Computed values

Lu2C2N4O (C2/c), -1.5% biaxial strain in the (001) plane, other dimensions held / HSE12 / calculated Eg (direct): 5.536 eV
In3PAs2 (Imm2), biaxially strained by +1.6% in the (001) plane / HSE / calculated Eg (direct): 0.502 eV; vs experiment: unstrained In3PAs2 (alloy, F-43m): band gap 0.7 eV (0 K, transmission edge and photoluminescence)
Al2TaNbO8 (Cm), biaxially strained by -2% in the (100) plane / r²SCAN / calculated Eg (direct): 4.332 eV
CS2 (P42/mnm) / LDA / calculated Eg (direct): 2.497 eV
ZrO3 (Cmcm), 4.5 GPa / HSE06+D3(BJ) / calculated Eg (direct): 5.031 eV
PbCdSTe (R3m) / HSE / calculated Eg (direct): 1.147 eV
Ca2Nb2O7 (C2/m) / HSE / calculated Eg (direct): 5.803 eV
CdZn6Se7 (R3m) / r²SCAN+D3(BJ) / calculated Eg (direct): 1.482 eV
Hf3TeSeS4, isolated sheet / r²SCAN / calculated Eg (direct): 1.725 eV
C26H20N2O4Se4 (C2/c) / rev-vdW-DF2 / calculated Eg (direct): 1.133 eV
calcite-type FeBO3 (R-3c), +2% uniaxial strain along [0001], other dimensions held / LDA / calculated Eg (direct): 0.773 eV
ordered In0.25Ga0.75Te (R3m) / HSE06+D3 / calculated Eg (direct): 1.025 eV
Rb2NaSbO4 (I-4) / B1WC / calculated Eg (direct): 4.297 eV
Y4In3GaO12 (P-1) / LDA / calculated Eg (direct): 2.841 eV
C7H5F2NO (P21), 4 GPa / LDA / calculated Eg (direct): 3.447 eV
BaSrSbCl (R3m) / TASK / calculated Eg (direct): 2.410 eV
AlGaP2Te4Se4 (P1), +1% strain applied along the [100] axis / rev-vdW-DF2 / calculated Eg (direct): 0.769 eV
Rb3K2AuSb2 (R-3m) / DD-RSH-CAM+SOC / calculated Eg (direct): 1.870 eV
GeSb4Se7 (P-3m1) / r²SCAN+rVV10 / calculated Eg (direct): 0.214 eV
ordered Cd0.6Hg0.4S (Imm2), biaxially strained by -0.75% in the (001) plane / LDA / calculated Eg (direct): 0.260 eV
AuZnInSe3 (Cm) / HSE / calculated Eg (direct): 0.178 eV
C14H9I (Pnma), 1.5 GPa / DD-RSH-CAM / calculated Eg (direct): 4.024 eV
CBrN (Pmmn), in the CClN lattice / r²SCAN+D3(BJ) / calculated Eg (direct): 5.425 eV
CsKNa2Zn4P4 (I4mm) / r²SCAN / calculated Eg (direct): 0.972 eV
Zn2PN3 (Cmc21), -2.4% uniaxial strain along [100] / HSE / calculated Eg (direct): 4.956 eV / harmonic average of the effective mass of holes over crystal directions: 0.819 m0 / strain energy: 5.642 meV atom⁻¹ / σ (uniaxial, tension positive): -7.150 GPa
B2CSe (I-42d), in the B2CS lattice / MS2 / calculated Eg (direct): 1.103 eV
BaCaAg2As2 (P-3m1), +0.75% uniaxial strain along [11-20] / HSE / calculated Eg (direct): 0.495 eV / strain energy: 0.434 meV atom⁻¹ / σ (uniaxial, tension positive): 0.760 GPa
C6H6Se4 (P21) / HSE06+D3 / calculated Eg (direct): 1.740 eV
CuGa2PSe2 (I-4m2) / HISS / calculated Eg (direct): 1.746 eV
Sc2SiO5 (Pnma) / r²SCAN / calculated Eg (direct): 4.819 eV
rock-salt CdS (Fm-3m), at 2.5 GPa / GGA-PBEsol (remark: doubtful: the gap is so narrow that the bands may be crossed or inverted) / calculated Eg (direct): 1.980 eV; vs experiment: CdS (P63mc) at ambient pressure: band gap 2.42 eV
ordered Ga0.5Al0.5Se (I4/mcm) / GGA-PBEsol (remark: doubtful: the gap is so narrow that the bands may be crossed or inverted) / calculated Eg (direct): 0.147 eV